First-principles data

Crystal	Space group	Case	Functional	Result	experiment
SbSI	Pnma, orthorhombic	-	PBE+D3(BJ)	volume 28.8 Å3/atom	volume = 29.73 Å³/atom (diffraction)
Mn2STe	R-3m	-	PET-OMat-S (machine-learned potential)	B_0 51 GPa	-
GaAl₅P₃As₃	P3m1, trigonal	-	PET-OMat-S (machine-learned potential)	frequency of the lowest Γ-point optical mode (negative values denote imaginary frequencies) 48.84 1/cm	-
ZnGeSi2N4	I-4	-	optB88-vdW	D(E) averaged from about 0.2 eV below to about 0.2 eV above E_F 0.064 states/eV per atom	-
gallium aluminum oxide (Ga₃AlO₆)	Cm, monoclinic	+1.6% uniaxial deformation along [010], cell otherwise fixed	GGA-PBE	⟨d_NN⟩ 1.884 Å; minimum first-shell distance around O 1.859 Å; longest center-to-vertex distance in the O coordination polyhedron 2.122 Å	-
mercury zinc sulfide (HgZnS₂)	P6₃mc, hexagonal	at p = 3 GPa	GLLB-SC	direction-averaged hole mass m_h (harmonic mean) 0.337 m0	-
Mn3InC	Pm-3m	-	GGA-PBEsol	magnetization M 0.88 μB/atom	-
barium zirconium lead oxide (Ba₂ZrPbO₆)	P4/mmm, tetragonal	uniaxially strained by +1% along [001]	GGA-PBEsol	strain energy per atom 1.100 meV per atom; longitudinal stress in uniaxial tension (+) or compression (−) 2.279 GPa	-
cadmium magnesium selenide (Cd₄MgSe₅)	I4̄m2, tetragonal	-	PET-MAD-S 1.6 (machine-learned potential)	B_0 48 GPa	-
Ga₂Al₃P₄As	R3m, rhombohedral	-	r²SCAN	cell parameter a 3.896 Å; c lattice constant 47.70 Å; mass density 3.331 g cm⁻³; ⟨d_NN⟩ 2.375 Å	-
strontium lanthanum nickel oxide (SrLaNiO₄)	Cmcm, orthorhombic	-	GGA-PBE	volume 13.2 Å3/atom	-
strontium copper indium oxide (Sr₂Cu₃InO₇)	Pmmm, orthorhombic	at p = 2 GPa	GGA-PBE	volume 12.5 Å3/atom	-